{"compound": "SnSi23O48", "space_group": "Cmmm", "method": "r2SCAN0", "formation energy [eV/atom]": -2.89}
{"compound": "D019 YAl3", "measured": "formation enthalpy -185.6 kJ/mol, or -0.4809 eV/atom (Calvet calorimetry)", "method": "r2SCAN", "formation energy [eV/atom]": -0.47}
{"compound": "Ag8Al6RhHfF32", "space_group": "P-1", "method": "r2SCAN", "calculated electronic band gap [eV]": 1.36}
{"compound": "Ga2Te3", "space_group": "P61", "measured": "Ga2Te3 (F-43m): cohesive energy 3.04 eV per atom (heats of formation); Ga2Te3 (sphalerite, F-43m): density 5.75 g/cm³", "method": "r2SCAN+rVV10", "volumetric mass density [g cm⁻³]": 5.54, "decomposition energy ΔEd (compound minus competing phases) [meV per atom]": 9, "cohesive energy (E_coh) [eV/atom]": 3.09}
{"compound": "CrRuB8", "space_group": "P21/c", "method": "r2SCAN", "bulk modulus [GPa]": 266}
{"compound": "Sr2ThGe4O12", "space_group": "P4/nbm", "system": "Va_Sr^{0}", "method": "r2SCAN", "M_tot(with vacancy) − M_tot(pristine) [Bohr magnetons]": 0.00}
{"compound": "NbMo7Ge4Si12", "space_group": "P4/mmm", "method": "r2SCAN", "calculated electronic band gap [eV]": 0.00}
{"compound": "Cs3YF6", "space_group": "Ia-3", "method": "r2SCAN+rVV10, harmonic", "r2SCAN-calculated lowest optical vibrational frequency at Γ (minus sign for imaginary modes) [cm-1]": 26, "highest optical phonon frequency at the Gamma point calculated with r2SCAN without LO/TO splitting [cm-1]": 446, "r2SCAN minimum phonon frequency ω_min over cell-doubling modes (< 0 if imaginary) [cm-1]": 25, "r²SCAN minimum phonon frequency (negative if imaginary, otherwise set to 0) [cm-1]": 0, "maximum phonon energy ħω_max (r²SCAN) [cm-1]": 447, "mean phonon wavenumber at the r²SCAN level [cm-1]": 171}
{"compound": "CeSc2In9(BO3)12", "space_group": "P3", "method": "HSE06", "calculated electronic band gap [eV]": 2.70}
{"compound": "BaGa4O7", "space_group": "P63/m", "system": "start: r²SCAN", "method": "G0W0 from r2SCAN", "G0W0-corrected r2SCAN minimum direct band gap [eV]": 5.68, "Eg,dir − Eg (G0W0 on r2SCAN) [eV]": 0.06}
{"compound": "V2O3(SO4)2", "space_group": "P21/c", "method": "r2SCAN", "volumetric mass density [g cm⁻³]": 2.77, "decomposition energy ΔEd (compound minus competing phases) [meV per atom]": -57, "cohesive energy (E_coh) [eV/atom]": 4.96}
{"compound": "BaSb2Te4", "space_group": "Cmcm", "system": "Va_Sb^{0}", "method": "r2SCAN+rVV10", "M_tot(with vacancy) − M_tot(pristine) [Bohr magnetons]": 0.00}
{"compound": "Zr4O6(OH)4·H2O", "space_group": "C2/c", "method": "r2SCAN", "bulk modulus [GPa]": 79}
{"compound": "Mg5Re2N8", "space_group": "Pm", "system": "interstitial Cu", "method": "r2SCAN", "Δμ_tot of the cell upon incorporation of a single Cu atom [Bohr magnetons]": 0.98}
{"compound": "Li2ZrO3", "space_group": "Fddd", "measured": "Li2ZrO3 (C2/c): formation enthalpy -1762.3 kJ/mol (298 K)", "method": "r2SCAN", "formation energy [eV/atom]": -2.96}
{"compound": "KWO3", "space_group": "Pm-3m", "method": "r2SCAN+rVV10", "volumetric mass density [g cm⁻³]": 7.50, "decomposition energy ΔEd (compound minus competing phases) [meV per atom]": -23, "cohesive energy (E_coh) [eV/atom]": 5.96, "density of states at the Fermi energy [per eV per atom]": 0.19}
{"compound": "Lu2Si3O3N4", "space_group": "P-421m", "method": "HSE06", "calculated electronic band gap [eV]": 3.91}
{"compound": "wurtzite CdSe", "measured": "formation enthalpy -139 kJ/mol (α, 298.15 K, from vapour pressure at 813-1013 K, Knudsen effusion)", "method": "HSE06+D3", "formation energy [eV/atom]": -0.69}
{"compound": "CdZnSi2As4", "space_group": "I-42m", "method": "HSEsol", "magnetic moment [μB/atom]": 0.00}
{"compound": "AgMo3O10", "space_group": "P2/c", "method": "HSE06", "formation energy [eV/atom]": -1.58}
{"compound": "CuAl2PN4", "space_group": "I-42m", "method": "a fit to the RPA's screening (on r2SCAN's bands)", "inverse screening length [Å⁻¹]": 1.44}
{"compound": "YMgZr3N5", "space_group": "C2/m", "method": "PBEsol", "volumetric mass density [g cm⁻³]": 6.29, "decomposition energy ΔEd (compound minus competing phases) [meV per atom]": 60, "density of states at the Fermi energy [per eV per atom]": 0.17}
{"compound": "Ba2TeSe", "space_group": "R-3m", "method": "r2SCAN+rVV10", "atomic volume [A^3/atom]": 39.5}
{"compound": "Cs11LiPd6I12Cl24(2-11)", "space_group": "P1", "method": "r2SCAN", "specific surface energy [J m-2]": 0.12}
{"compound": "V9S", "space_group": "Cmcm", "method": "r2SCAN", "largest local moment [Bohr magnetons]": 0.87, "magnetic polarization J [T]": 0.00, "magnitude of the spin polarisation P at the Fermi energy [%]": 0.00, "lowest energy among non-FM spin configurations, referenced to FM [meV per magnetic atom]": -6}
{"compound": "Be3AsN", "space_group": "Pm-3m", "method": "r2SCAN", "magnetic moment [μB/atom]": 0.00}
{"compound": "ThSiPO2N3", "space_group": "P21/c", "method": "r2SCAN", "bulk modulus [GPa]": 174}
{"compound": "CaZrSb2", "space_group": "R-3m", "system": "ion: Sb, by: vacancy, directions: 1", "method": "a learned potential (on structures that it relaxed and DFT didn't)", "diffusion barrier of antimony vacancies along the easiest route, computed with a machine-learning force field (MLFF) [eV]": 1.34}
{"compound": "Ag2BeSiSe2S2", "space_group": "P1", "method": "r2SCAN+rVV10", "magnetic moment [μB/atom]": 0.00}
{"compound": "Sc6Ni3Zn2", "space_group": "I4/mmm", "system": "interstitial H", "method": "r2SCAN", "single-atom hydrogen binding energy in the host [eV]": 1.09, "volume change on inserting one H atom [Å^3]": 1.3, "Δμ_tot of the cell upon incorporation of a single H atom [Bohr magnetons]": -0.80}
{"compound": "Li2Ba3Cu2MgGe2SiS12", "space_group": "P1", "method": "r2SCAN", "magnetic moment [μB/atom]": 0.00}
{"compound": "Cs2MgI4", "space_group": "I4/mmm", "method": "r2SCAN+rVV10", "bulk modulus [GPa]": 16}